[DFT-PBE] MgCdZnO3 in P3m1, No. 156, +1.5% strain along the [1-100] axis, no transverse cell relaxation: lowest zone-center optical phonon frequency (negative if imaginary) = 90.00 cm⁻¹
[DFT-PBEsol] TiPtSi in Pnma: lowest zone-center optical phonon frequency (negative if imaginary) = 77.44 cm⁻¹
[DFT-r2SCAN] ZnHgSTe in Pmm2, No. 25: lowest zone-center optical phonon frequency (negative if imaginary) = 31.41 cm⁻¹
[EAM (force field)] CoNiCu2 in Pmm2, No. 25: lowest zone-center optical phonon frequency (negative if imaginary) = 63.22 cm⁻¹
[PET-OMat-S (machine-learned potential)] TiAuLi2 in P4/mmm, No. 123: lowest zone-center optical phonon frequency (negative if imaginary) = 97.91 cm⁻¹
[PBE+D3+SOC] InGaPSb in Pmm2, No. 25: lowest zone-center optical phonon frequency (negative if imaginary) = 54.96 cm⁻¹
[MACE-MPA-0 (machine-learned potential)] MgPb in Pmma, -1.5% biaxial strain in the (001) plane: lowest zone-center optical phonon frequency (negative if imaginary) = 10.96 cm⁻¹
[MACE-MPA-0 (machine-learned potential)] YSbSe3 in Immm, No. 71 (remark: doubtful: it relaxed to a cell whose proportions differ from the given one's by over 8%): lowest zone-center optical phonon frequency (negative if imaginary) = -103.0 cm⁻¹
[PET-OMat-S+D3(BJ) (machine-learned potential)] CdHgTe2 in P3m1, No. 156, (0001) plane strained biaxially by -2%: lowest zone-center optical phonon frequency (negative if imaginary) = 18.05 cm⁻¹
[MACE-MPA-0 (machine-learned potential)] CuFeSn2O6 in R3, No. 146: lowest zone-center optical phonon frequency (negative if imaginary) = 105.2 cm⁻¹
[DFT-PBEsol] BiPSe4 in Cmcm, No. 63: lowest zone-center optical phonon frequency (negative if imaginary) = -50.64 cm⁻¹
[PBE+D3(BJ)] beta-GaSe in P63/mmc, No. 194, (0001) plane strained biaxially by -0.75%: lowest zone-center optical phonon frequency (negative if imaginary) = 18.88 cm⁻¹
[PET-OMAD-S (machine-learned potential)] Mg2ZnO3 in P-3m1, No. 164, -1% uniaxial strain parallel to [0001]: lowest zone-center optical phonon frequency (negative if imaginary) = 153.4 cm⁻¹
[DFT-PBE] AuAlO2 in R-3m, No. 166: lowest zone-center optical phonon frequency (negative if imaginary) = 119.5 cm⁻¹, ε_∞ (isotropic average) = 8.167, zero-frequency electronic refractive index (directional average) = 2.858, refractive index difference n_e − n_o = -0.615
[SevenNet-l3i5 (machine-learned potential)] MgSnP2 in P3m1, No. 156: lowest zone-center optical phonon frequency (negative if imaginary) = 80.39 cm⁻¹
[optB88-vdW] NbZn2 in Fd-3m, No. 227: lowest zone-center optical phonon frequency (negative if imaginary) = 83.71 cm⁻¹
[MACE-MPA-0 (machine-learned potential)] SiO2 in P6322, at 4 GPa: lowest zone-center optical phonon frequency (negative if imaginary) = -55.52 cm⁻¹
[DFT-PBEsol] Cd2Hg2S3Se in P3m1: lowest zone-center optical phonon frequency (negative if imaginary) = 23.72 cm⁻¹
[DFT-PBEsol] TiNb2TaC4 in P2/m, No. 10: lowest zone-center optical phonon frequency (negative if imaginary) = 132.4 cm⁻¹
[PET-OMat-S (machine-learned potential)] Fe6AlBiN2 in Fm-3m, No. 225: lowest zone-center optical phonon frequency (negative if imaginary) = 64.27 cm⁻¹
[DFT (LDA)] ScSbSe3 in R3m, No. 160: lowest zone-center optical phonon frequency (negative if imaginary) = 59.36 cm⁻¹
[DFT-r2SCAN] Ge3Si in P63mc, No. 186: lowest zone-center optical phonon frequency (negative if imaginary) = 54.66 cm⁻¹
[SevenNet-0+D3(BJ) (machine-learned potential)] TiBiO3 in R-3 (remark: doubtful: it relaxed to a cell whose proportions differ from the given one's by over 8%): lowest zone-center optical phonon frequency (negative if imaginary) = 73.66 cm⁻¹
[PET-OMAD-S (machine-learned potential)] WMo2Si6 in C222, No. 21, -1.5% uniaxial strain parallel to [010]: lowest zone-center optical phonon frequency (negative if imaginary) = 162.0 cm⁻¹
[DFT-PBEsol] CeO2 in I41/amd: lowest zone-center optical phonon frequency (negative if imaginary) = 110.9 cm⁻¹, ε_∞ (isotropic average) = 5.698; vs experiment: CeO2 (Fm-3m): electronic permittivity 5.31 (single crystal, transmissivity and reflectivity)
[r²SCAN+rVV10] SnGeO2 in P4/nmm, No. 129, (001) plane strained biaxially by -1.5%: lowest zone-center optical phonon frequency (negative if imaginary) = 34.75 cm⁻¹
[PBE+D3(BJ)] LuOI in P4/nmm, No. 129, (001) plane strained biaxially by -2%: lowest zone-center optical phonon frequency (negative if imaginary) = 55.48 cm⁻¹, ε_∞ (isotropic average) = 5.156, zero-frequency electronic refractive index (directional average) = 2.271, refractive index difference n_e − n_o = -0.215
[DFT-PBEsol] KAg2PS4 in I-42m, No. 121, (100) plane strained biaxially by +1%: lowest zone-center optical phonon frequency (negative if imaginary) = 23.12 cm⁻¹, ε_∞ (isotropic average) = 6.236, zero-frequency electronic refractive index (directional average) = 2.497
[Tersoff (force field)] GeSi3 in P21/m, No. 11, 4.5 GPa: lowest zone-center optical phonon frequency (negative if imaginary) = 126.9 cm⁻¹
[DFT-PBEsol] Lu2GaAlO6 in R3: lowest zone-center optical phonon frequency (negative if imaginary) = 126.9 cm⁻¹, ε_∞ (isotropic average) = 4.106
[PBE+D3(BJ)] 1T-NiTe2 in P-3m1: lowest zone-center optical phonon frequency (negative if imaginary) = 87.50 cm⁻¹
[PET-OMat-S+D3(BJ) (machine-learned potential)] InGaS2 in P-6m2: lowest zone-center optical phonon frequency (negative if imaginary) = 29.29 cm⁻¹